Hf2MoSnTe6S2 (space group No. 10) by TM → calculated electronic band gap 0.00 eV
Cu3AsS4 (space group No. 121), at 1.5 GPa by HSE06 → calculated electronic band gap 0.83 eV; vs experiment: Cu3AsS4 (I-42m) at ambient pressure: band gap = 1.2 eV
ordered Ge0.125Si0.875 (space group No. 115) by PET-OMAD-S (machine-learned potential) → B0 85 GPa
Nb6GaBi (space group No. 200) by PET-MAD-S 1.6 (machine-learned potential) (remark: doubtful: the cell is unstable against strain in DFT) → B0 145 GPa
Rb3Ag3As2 (space group No. 166) by PBEsol (remark: doubtful) → hole effective mass mh* harmonically averaged over directions 0.738 mₑ
ordered Al0.5In0.5CrO4 (space group No. 164) by DSH → calculated Eg^dir 2.662 eV
Gd2Mn2O7 (space group No. 12) by PBEsol+DMFT → maximum long-time d-shell magnetic moment in the paramagnetic phase 2.790 Bohr magnetons, maximum short-time (τ = 0) d-shell moment 3.080 Bohr magnetons
CeNiAl (space group No. 189) by SG4 → cell volume per atom 17.8 Å^3/atom
GeSb4S7 (space group No. 164), +1.5% biaxial strain in the (0001) plane by HSE06 (remark: doubtful) → hole effective mass mh* harmonically averaged over directions 0.403 mₑ
titanium(IV) sulfide (TiS2) (space group No. 205) by LDA → transverse wave speed cT in a polycrystalline solid 3.118 km/s, Debye temperature from elastic wave velocities 406.4 K; vs experiment: TiS2 (P-3m1): Debye temperature = 234 K (calorimetric, from T^3 term, counting one atom per mole, low-temperature heat capacity)
Ti2VSi3 (space group No. 38), +1% biaxial strain in the (010) plane, other dimensions held by LAK → calculated electronic band gap 0.00 eV
ScZr4TiPb4 (space group No. 83) by PBEsol → cell volume per atom 22.9 Å^3/atom